Computed values

Crystal; Space group; System; Theory; Valence band maximum below the vacuum level [eV]; experimental value
(001)-oriented tetragonal Ba4Hf3O10 surface; I4/mmm; -; r²SCAN; 4.00; -
(011)-oriented orthorhombic BeGeN2 surface; C222; -; r²SCAN; 6.12; -
LiNbWO6; P-421m; (001) surface; r²SCAN; 6.76; -
(001)-oriented alpha-Sr2GeN2 surface; -; -; r²SCAN; 2.80; -
(010)-oriented monoclinic CuAlTeSe surface; Cc; -; r²SCAN; 5.34; -
forsterite (Mg2SiO4); Pnma; (010) surface; r²SCAN; 5.84; -
(100)-oriented orthorhombic BiScO4 surface; Cmmm; -; r²SCAN; 7.78; -
(110)-oriented chalcopyrite-type LiPN2 surface; -; -; r²SCAN+rVV10; 6.34; -
Rb2AgVSe4; Fddd; (001) surface; r²SCAN+rVV10; 4.49; -
(011)-oriented orthorhombic Al2GeO5 surface; Pnnm; -; r²SCAN; 7.80; -
(10-11)-oriented trigonal CaMg2P2 surface; P-3m1; -; r²SCAN; 3.99; -
SrHf(BO3)2; R-3; (01-12) surface; r²SCAN; 7.52; -
(112)-oriented tetragonal Ga2SiTe surface; P-4m2; -; r²SCAN+rVV10; 5.11; -
(023)-oriented orthorhombic LiNb2O5 surface; Cmcm; -; r²SCAN; 3.36; -
Ba2Fe2OS2F2; I4/mmm; (105) surface; r²SCAN; 3.26; -
Ag2PbGeS4; Ama2; (100) surface; r²SCAN; 5.08; -
(10-2)-oriented monoclinic Nb2P4O15 surface; P21; -; r²SCAN; 9.07; -
(110)-oriented chalcopyrite ZnGeAs2 surface; -; -; r²SCAN+rVV10; 5.18; -
LaAuO2; P63/mmc; (10-10) surface; r²SCAN; 5.24; -
(110)-oriented tetragonal LiBS2 surface; I-42d; -; r²SCAN; 5.97; -
Cs2LiSbCl6; Fm-3m; (111) surface; r²SCAN+rVV10; 5.65; -
(102)-oriented tetragonal CdIn2SnP4 surface; I-42m; -; r²SCAN; 5.36; -
(110)-oriented alpha-CuInSe2 surface; -; -; r²SCAN+rVV10; 5.13; CuInSe2 (I-42d): ionisation energy 5.65 eV (single crystal, (011) face, photoelectron spectroscopy)
monoclinic GeP; C2/m; (20-1) surface; r²SCAN+rVV10; 5.39; -